{"formula": "MgO5V2", "sg": "Cmcm", "xc": "r2SCAN+U+rVV10", "enthalpy of formation [eV per atom]": -2.6}
{"formula": "NbSe4Ti", "sg": "P2/m", "xc": "r2SCAN+rVV10", "enthalpy of formation [eV per atom]": -1.1}
{"formula": "I3LiV", "sg": "P6322", "xc": "r2SCAN+U+rVV10", "enthalpy of formation [eV per atom]": -1.0}
{"formula": "potassium hexaiodotechnetate(IV)", "sg": "P21/c", "xc": "r2SCAN+rVV10", "enthalpy of formation [eV per atom]": -0.9}
{"formula": "FeO3Rb3", "sg": "P21/m", "xc": "r2SCAN meta-GGA", "enthalpy of formation [eV per atom]": -1.5}
{"formula": "Cr7Fe3O16", "sg": "Pm", "xc": "r2SCAN+U", "enthalpy of formation [eV per atom]": -2.1}
{"formula": "CdSe3Zn2", "sg": "Cmc21", "xc": "r2SCAN+rVV10", "enthalpy of formation [eV per atom]": -0.8}
{"formula": "Be3OF4", "sg": "P2/m", "xc": "r2SCAN meta-GGA", "enthalpy of formation [eV per atom]": -3.3}
{"formula": "FeLi4Ni3O8", "sg": "C2/m", "xc": "r2SCAN meta-GGA", "enthalpy of formation [eV per atom]": -1.6}
{"formula": "AlMnSi", "sg": "Amm2", "xc": "GGA-PBE", "enthalpy of formation [eV per atom]": -0.4}
{"formula": "Cs2CrCl4", "sg": "Cmce", "xc": "r2SCAN+U", "enthalpy of formation [eV per atom]": -1.9}
{"formula": "Ba2NaO6Re", "sg": "C2/m", "xc": "GGA-PBE", "enthalpy of formation [eV per atom]": -2.3}
{"formula": "RbIrF7", "sg": "P-1", "xc": "r2SCAN meta-GGA", "enthalpy of formation [eV per atom]": -1.9}
{"formula": "Br4I2MoZr", "sg": "C2/m", "xc": "r2SCAN+U+rVV10", "enthalpy of formation [eV per atom]": -1.1}
{"formula": "TlAgTe", "sg": "P63/mmc", "xc": "r2SCAN+rVV10", "enthalpy of formation [eV per atom]": -0.2, "lab value": "TlAgTe (Pnma): formation enthalpy -63.59 kJ/mol (298 K, EMF)"}
{"formula": "BeOs3W2", "sg": "P63/mmc", "xc": "r2SCAN meta-GGA", "enthalpy of formation [eV per atom]": 0.2}